Simulation summary

Mo2Ru2CoIrSi6 in Fmm2, +1.2% shear strain between [010] and [001] | HSE | density of states within about 0.4 eV of the Fermi level 0.326 states/eV per atom | energy relative to the unstrained cell 0.202 meV/atom | shear stress 0.372 GPa
Al2 O9 Sr3 Ti1 in P-3m1, +1% biaxial strain in (0001), no Poisson relaxation | vdW-DF-cx | density of states within about 0.4 eV of the Fermi level 0.569 states/eV per atom
Al1 In2 N2 P1 in P3m1 | AM05 | density of states within about 0.4 eV of the Fermi level 0.064 states/eV per atom
Ba1 La1 S1 Te1 in C2/m | vdW-DF3-opt2 | density of states within about 0.4 eV of the Fermi level 0.453 states/eV per atom
C4 Fe4 La1 Y3 in I4mm | vdW-DF3-opt1 | density of states within about 0.4 eV of the Fermi level 0.858 states/eV per atom
Ga2 Ge3 La4 Si3 in C2 | r²SCAN+SOC | density of states within about 0.4 eV of the Fermi level 0.389 states/eV per atom | energy of mixing from La2GaSi3 and La2GaGe3 in the Imm2 structure 1.399 meV/atom
Hf3 S2 Se1 in Cmcm | LDA | density of states within about 0.4 eV of the Fermi level 0.331 states/eV per atom
Al3 Fe1 Zr2 in R-3m | AM05 | density of states within about 0.4 eV of the Fermi level 0.975 states/eV per atom | spin polarisation near the Fermi level -10.48 % | largest spin moment on one atom 1.705 μB
Sn8PbGe in P4/m | HSEsol (remark: doubtful) | density of states within about 0.4 eV of the Fermi level 0.379 states/eV per atom
Ba4Ga4Al3Si in I-42m | r²SCAN (remark: doubtful) | density of states within about 0.4 eV of the Fermi level 0.385 states/eV per atom | energy of mixing from BaGaAl and BaGaSi in the P4/nmm structure 17.95 meV/atom
Ba6 Cd2 In3 Na1 in Immm | GGA-PBEsol | density of states within about 0.4 eV of the Fermi level 0.796 states/eV per atom
Cu1 In1 Ni2 in P4/mmm | GGA-PBEsol | density of states within about 0.4 eV of the Fermi level 0.495 states/eV per atom
Al2 In4 N3 Sb3 in P3m1 | HISS | density of states within about 0.4 eV of the Fermi level 0.127 states/eV per atom
Pd2 Pt1 Sn1 in P4/mmm | HSE12s | density of states within about 0.4 eV of the Fermi level 0.253 states/eV per atom
perovskite YRuO₃ | GGA-PBEsol | density of states within about 0.4 eV of the Fermi level 0.578 states/eV per atom | spin polarisation near the Fermi level -30.46 % | shear modulus (Hill average) 67.96 GPa | Young's modulus (Hill average) 183.9 GPa | largest spin moment on one atom 0.586 μB | Poisson's ratio (Hill average) 0.353 [experiment: ordered moment 0.33 μB (for Ru, 1.7 K, neutron powder diffraction)]
NbReMo2Se8 in Pmm2 | HSE06+D3(BJ) | density of states within about 0.4 eV of the Fermi level 0.265 states/eV per atom
Hf1 N6 Ta5 in P-6m2 | r²SCAN | density of states within about 0.4 eV of the Fermi level 0.192 states/eV per atom
PdTe5 in P2/m | r²SCAN | density of states within about 0.4 eV of the Fermi level 0.404 states/eV per atom
Sc1 Sn4 Y2 Zr1 in Cm | GGA-PBEsol | density of states within about 0.4 eV of the Fermi level 0.513 states/eV per atom | shear modulus (Hill average) 39.92 GPa | Young's modulus (Hill average) 102.8 GPa | highest zone-centre vibration of the computed cell 210.5 cm⁻¹ | energy of mixing from YScSn2 and YZrSn2 in the Amm2 structure -2.494 meV/atom | Poisson's ratio (Hill average) 0.288
Al1 Ni3 Pt4 in I4/mmm | r²SCAN | density of states within about 0.4 eV of the Fermi level 0.822 states/eV per atom | spin polarisation near the Fermi level -54.06 % | highest zone-centre vibration of the computed cell 296.5 cm⁻¹ | largest spin moment on one atom 0.945 μB
Ca3 Lu2 Rh6 Y1 in Cmmm | LDA | density of states within about 0.4 eV of the Fermi level 0.398 states/eV per atom
Al2 Fe1 Mn3 in P4/mmm | HSEsol | density of states within about 0.4 eV of the Fermi level 0.351 states/eV per atom | spin polarisation near the Fermi level -33.50 % | largest spin moment on one atom 3.915 μB
Al4 Nb3 Ta1 V4 in Pmm2, (001) biaxial strain, ε = -0.5% | WC | density of states within about 0.4 eV of the Fermi level 0.878 states/eV per atom
C2 Cr1 N4 Nb4 V1 in Cm, (100) biaxial strain, ε = -3% | r²SCAN+SOC | density of states within about 0.4 eV of the Fermi level 0.340 states/eV per atom | energy relative to the unstrained cell 43.28 meV/atom | mean in-plane stress, positive in tension -23.58 GPa